1. Zn3CdBi2P2N8 (space group P1): PET-MAD-S 1.6 (machine-learned potential) volume 12.8 Å³/atom
2. TlCoCl3 (space group P63/mmc, #194), (10-10) plane strained biaxially by -1.6%: r²SCAN (remark: doubtful: the cells may be in different spin or electronic states, so their differences needn't come from the stated change) energy relative to the unstrained cell 0.761 meV/atom, mean in-plane stress, positive in tension -0.625 GPa
3. Zr2RuSi2 (space group Immm, #71), ε_[001] = +1%, uniaxial: PET-OMat-S (machine-learned potential) energy relative to the unstrained cell 1.319 meV/atom, uniaxial stress, positive in tension 2.498 GPa
4. CdZn2SeTe2 (space group P2, #3): r²SCAN volume 25.8 Å³/atom
5. InPS3Se (space group P1, #1), ε_[001] = +3%, uniaxial: HSE06 theoretical smallest direct gap 3.305 eV
6. TiAg2 (space group Cmcm, #63): PBEsol+DMFT (remark: not the ground state) largest lasting moment of a d shell in the paramagnet 0.607 μB, largest instantaneous moment of a d shell 1.775 μB, mass enhancement of the quasiparticles 1.742
7. Sc2InBN4 (space group R3m): PBEsol lowest optical phonon at the zone centre (negative if imaginary) -539.8 cm⁻¹
8. Pt, (110) plane strained biaxially by +1%: WC volume 15.3 Å³/atom; vs measured: unstrained Pt (Fm-3m): volume = 15.08 Å³/atom (diffraction)
9. wurtzite InSb (space group P63mc), +1.5% uniaxial strain along [0001]: LDA volume 33.4 Å³/atom; vs measured: unstrained InSb (F-43m): volume = 34.12 Å³/atom (diffraction)
10. Ag6AsPS8 (space group Pm, #6), uniaxially strained by -2.4% along [100], zero transverse strain: CHGNet 0.3.0 (machine-learned potential) energy relative to the unstrained cell 1.359 meV/atom, uniaxial stress, positive in tension -0.811 GPa
11. MgZn3S2Te2 (space group R3m, #160): LDA hole mass (harmonic mean over directions) 0.300 m_e, shear modulus (Hill average) 15.16 GPa, Young's modulus (Hill average) 41.87 GPa, elastic constant C11 88.94 GPa, elastic constant C12 42.49 GPa
12. Cu3PS4 (space group P-43m, #215): PET-MAD-S 1.6 (machine-learned potential) bulk modulus 83 GPa